Computed values

Task: estimate the HSE06@PBE result for willemite-II silicon nitride.
Answer: computed band gap 5.55 eV
In the lab, Si3N4 (amorphous) shows a band gap of 5.0 eV (stoichiometric).

Task: estimate the MACE-MPA-0 (machine-learned potential) result for tetragonal Pb1 S1 Se1 Zn1 in P4/mmm.
Answer: elastic constant C44 18.87 GPa, Poisson's ratio (Hill average) 0.305, longitudinal speed of sound in a polycrystal 3.685 km/s, transverse speed of sound in a polycrystal 1.952 km/s and elastic Debye temperature 225.7 K

Q: What does MACE-MPA-0 (machine-learned potential) give for hexagonal Co1 Mn6 Mo1 in P-6m2 (remark: without LO-TO splitting)?
A: The top optical phonon is 187 cm⁻¹.

Task: estimate the SevenNet-0 (machine-learned potential) result for rhombohedral As1 Ga1 In2 Li4 in R-3m (-0.8% axial strain in the [11-20] direction) (remark: doubtful: it relaxed to a cell whose proportions differ from the given one's by over 8%).
Answer: energy relative to the unstrained cell -4.803 meV/atom and uniaxial stress, positive in tension 1.457 GPa

Q: What does PBEsol give for TaNb4P5 in C2/m?
A: The energy of formation is -0.67 eV per atom.

Task: estimate the PBEsol result for cubic ordered Mg0.5Cd0.5Ti2O4 in F-43m (cell parameters taken from MgNiTi4O8).
Answer: mean distance to the nearest neighbour 1.972 Å and mean distance from the Cd site to its 4 nearest neighbours 2.067 Å

Task: estimate the revPBE result for hexagonal La8 Te1 in P-62m.
Answer: computed band gap 0.00 eV

Task: estimate the rigid-ion Morse (force field) result for Sr2SnZrO6 in Pmm2 (at 8 GPa) (remark: doubtful).
Answer: volume 13.4 Å³ per atom

Task: estimate the PBE result for monoclinic C1 N2 Ta2 W1 in Pm (biaxially strained by +2.4% in the (010) plane).
Answer: density of states within about 0.2 eV of the Fermi level 0.148 states/eV per atom, energy relative to the unstrained cell 25.70 meV/atom and mean in-plane stress, positive in tension 14.95 GPa

Q: What does LDA give for In5SbAs4 in R3m?
A: The volume is 28.8 Å³ per atom.

Q: What does PET-MAD-S 1.6 (machine-learned potential) give for monoclinic B1 Ga1 Sb4 Y2 in Pm?
A: The lowest optical phonon at the zone centre (negative if imaginary) is 52.49 cm⁻¹.

Task: estimate the PBEsol result for orthorhombic Hf2 O6 Sn1 in Immm.
Answer: energy of formation -2.91 eV per atom

Task: estimate the GW (G₀W₀@PBE) result for rhombohedral F2 H1 Li1 in R-3m (biaxially strained by -2% in the (0001) plane).
Answer: computed band gap 12.63 eV

Task: estimate the PBE result for rhombohedral cobalt aluminide in R-3m (biaxially strained by +1% in the (0001) plane).
Answer: strain normal to the (0001) plane -0.446 %

Q: What does PBE+D3 give for monoclinic Cd6 S2 Se1 Te3 in Cm?
A: The mean electron mass is 0.08 electron masses.

Task: estimate the PBEsol result for tetragonal Co1 Fe6 Ni2 Pt1 in P4mm.
Answer: energy of formation -0.01 eV per atom

Task: estimate the AM05 result for B20 manganese monosilicide.
Answer: net moment 0.48 μB per atom
Experimentally, it has a saturation moment per atom of 0.2 μB (B20, spontaneous moment per Mn; helimagnetic in zero field).

Task: estimate the PET-OMAD-S+D3(BJ) (machine-learned potential) result for orthorhombic ordered Zr0.5Ti0.5NCl in Pmm2.
Answer: shear modulus (Hill average) 37.28 GPa and Young's modulus (Hill average) 90.59 GPa

Task: estimate the PBE0 result for tetragonal ordered GaP0.5Sb0.5 in P-4m2.
Answer: computed smallest direct gap 1.256 eV

Q: What does MACE-MPA-0 (machine-learned potential) give for tetragonal La2 Ni1 O6 Si1 in P4/mmm (under an applied pressure of 9 GPa) (remark: not the ground state)?
A: The volume is 10.9 Å³ per atom.

Task: estimate the PBE result for Zr8FeCo3 in C222.
Answer: net moment 0.00 μB per atom

Q: What does GFN1-xTB (tight binding) give for cubic titanium dioxide in Fd-3m?
A: The volume is 21.2 Å³ per atom.
In the lab, TiO2 (P42/mnm) shows a volume of 10.41 Å³/atom (diffraction).

Q: What does PBEsol+D3 give for orthorhombic ordered Cd0.5Zn0.5F2 in Cmmm (remark: without LO-TO splitting)?
A: The top optical phonon is 504 cm⁻¹.

Task: estimate the PET-OMat-S (machine-learned potential) result for monoclinic Al2 Ca1 Mg2 in Cm.
Answer: lowest optical phonon at the zone centre (negative if imaginary) 95.37 cm⁻¹

Task: estimate the r2SCAN result for monoclinic zinc metastannate in P2/c (-3% biaxial strain parallel to (001), zero out-of-plane strain).
Answer: energy relative to the unstrained cell 23.07 meV/atom and mean in-plane stress, positive in tension -11.81 GPa

Q: What does rev-vdW-DF2 give for hexagonal Mo1 Re1 Se4 in P-6m2?
A: The volume is 20.3 Å³ per atom.

Task: estimate the LDA (VWN) result for tetragonal scandium oxysulfide in I4/mmm.
Answer: mean electron mass 4.98 electron masses

Q: What does LDA give for hexagonal ordered InGa0.5Al0.5O3 in P-6m2 (+3% axial strain in the [11-20] direction)?
A: The energy relative to the unstrained cell is 5.744 meV/atom and the uniaxial stress, positive in tension is 5.603 GPa.

Q: What does MACE-MPA-0 (machine-learned potential) give for rhombohedral cadmium metastannate in R3m?
A: The energy of formation is -1.36 eV per atom.

Task: estimate the GFN1-xTB (tight binding) result for a 2D form of ordered Ta0.5Nb0.5MoSe4 (uniaxial strain εyy = -0.75%, y in-plane and ⊥ shortest lattice vector).
Answer: energy relative to the unstrained cell 0.345 meV/atom and uniaxial stress, positive in tension -0.526 N/m

Task: estimate the LDA result for Au2In in P63/mmc.
Answer: density of states within about 0.2 eV of the Fermi level 0.289 states/eV per atom

Task: estimate the SevenNet-0 (machine-learned potential) result for monoclinic ordered ZnIn0.5Al1.5O4 in Cm.
Answer: energy of formation -2.29 eV per atom